Simulation summary

[PBEsol] palladium, +2.25% shear, axes [110] and [001]: D(E) averaged from about 0.2 eV below to about 0.2 eV above EF = 2.104 states/eV per atom, avg. Fermi velocity vF = 2.975 10⁵ m/s, intraband plasma frequency ωp (isotropic average) = 7.511 eV, directionally averaged resistivity–mean free path product = 4.026 10⁻¹⁶ Ω m², strain-induced change in total energy = 1.657 meV/atom, τ_shear = 1.701 GPa; vs lab value: unstrained Pd (Fm-3m): plasma energy 5.46 eV (Drude fit by eye to infrared optical constants)
[r2SCAN] B2 MgAg (Pm-3m), +1.5% biaxial strain in the (001) plane: D(E) averaged from about 0.2 eV below to about 0.2 eV above EF = 0.264 states/eV per atom, avg. Fermi velocity vF = 13.17 10⁵ m/s, intraband plasma frequency ωp (isotropic average) = 8.614 eV, ab-plane unscreened plasma frequency = 8.639 eV, ħω_p,c = 8.565 eV, directionally averaged resistivity–mean free path product = 9.221 10⁻¹⁶ Ω m²